crystal & space group & case & method & remark & calculated E_g [eV] & observed \\
\hline
MgO3Zn2 & I4/mmm & -1.6% biaxial strain in the (001) plane & B1WC & - & 3.04 & MgO3Zn2 (alloy, P63mc): band gap 3.99 eV (film, optical transmission) \\
MgP2Pb & I-42d & - & DFT-LDA & - & 0.46 & - \\
CdHgSe4Zn2 & R3m & - & SOGGA & doubtful: the gap is so narrow that the bands may be crossed or inverted & 0.06 & - \\
MgS3Te2Zn4 & Imm2 & +1% uniaxial strain along [100] & RS-DDH & - & 2.18 & - \\